Simulation summary

Crystal	Symmetry	System	measured	Method	Result
Nb2Cu4TlKS8	Pm, #6	+2% (100) biaxial strain, out-of-plane dimension fixed	-	HSE06	computed direct gap E_g,dir 2.520 eV
SnSi2Ge3	I-4m2, #119	-	-	LC-ωPBE	computed direct gap E_g,dir 5.218 eV
cotunnite (PbCl2)	Pnma, #62	under an applied pressure of 4 GPa	PbCl2 (orthorhombic, Pnma) at ambient pressure: band gap 4.86 eV (5 K, from n=1 and n=2 excitons, assumed hydrogenic, exciton series)	HSE06	computed direct gap E_g,dir 5.016 eV
BeSr2N2	I4/mmm, #139	using the Ca2BeN2 cell parameters	-	LDA	computed direct gap E_g,dir 0.990 eV
Li2BaSe2	I4/mmm, #139	-	-	HSE06	computed direct gap E_g,dir 2.570 eV; harmonic average of the effective mass of holes over crystal directions 0.596 m_e
ordered Mg0.5Cd0.5HOCl	P3m1, #156	-	-	HSE06	computed direct gap E_g,dir 4.525 eV
ZnSiP2	Pna2_1, #33	-	ZnSiP2 (chalcopyrite, I-42d): smallest direct gap 2.96 eV (298 K, at Gamma)	HSE06	computed direct gap E_g,dir 2.235 eV
LiO	C2/m	-	LiO (P63/mmc): optical gap 3.0 eV (powder, 295 K, UV/Vis diffuse reflectance)	QSGW	computed direct gap E_g,dir 8.242 eV